Q: What does r2SCAN+D3(BJ) give for MgS₂O₆ [R3]?
A: The formation energy is -1.71 eV/atom.

Task: estimate the PBEsol result for Cu5InGe [P4/mmm].
Answer: formation energy 0.07 eV/atom

Task: estimate the r2SCAN result for KGeBi [R3m].
Answer: formation energy -0.25 eV/atom

Task: estimate the PBEsol result for Sr3CaSb8 [Cm].
Answer: formation energy -0.69 eV/atom

Task: estimate the PET-OMat-S (machine-learned potential) result for Ag₂HgSnTeSe₃ [Cm].
Answer: formation energy -0.22 eV/atom

Task: estimate the r2SCAN+D3(BJ) result for alpha-MgCl2 [R-3m].
Answer: formation energy -2.22 eV/atom
In experiments on it, the formation enthalpy is -641.7 kJ/mol (298 K, reviewed thermochemical data).

Task: estimate the r2SCAN result for In₄N₂PSb [P3m1].
Answer: formation energy 0.07 eV/atom

Task: estimate the optB88-vdW result for Zn₃InAlSe₃S₃ [P1].
Answer: formation energy -0.86 eV/atom

Task: estimate the LDA result for alpha-GeTe.
Answer: formation energy -0.07 eV/atom
Experimentally, GeTe (R3m) has a formation enthalpy of -7.8 kcal/mol, or -0.169 eV/atom (298 K).

Task: estimate the PET-OMAD-S (machine-learned potential) result for ordered SrS₀.₅Se₀.₅ [R3m].
Answer: formation energy -2.06 eV/atom

Q: What does r2SCAN give for Na₂In₂TeSe₃ [C2]?
A: The formation energy is -0.94 eV/atom.

Q: What does HSE06 give for LaNiSn2Ge [I4mm]?
A: The formation energy is -0.59 eV/atom.

Q: What does HSE06 give for Hf₆Ag₅Au [Cmm2]?
A: The formation energy is -0.19 eV/atom.

Task: estimate the r2SCAN+rVV10 result for ordered Zr₀.₂₅Ti₀.₇₅Te₂ [R-3m] (remark: doubtful: it includes the strain energy of another functional's geometry).
Answer: formation energy -0.86 eV/atom

Task: estimate the MACE-MPA-0 (machine-learned potential) result for Pd6Ge2S [P-62m] (remark: doubtful: it relaxed to a cell whose proportions differ from the given one's by over 8%).
Answer: formation energy -0.37 eV/atom

Q: What does PET-MAD-S 1.6 (machine-learned potential) give for Mo₂SiP [Pmn2₁]?
A: The formation energy is -0.44 eV/atom.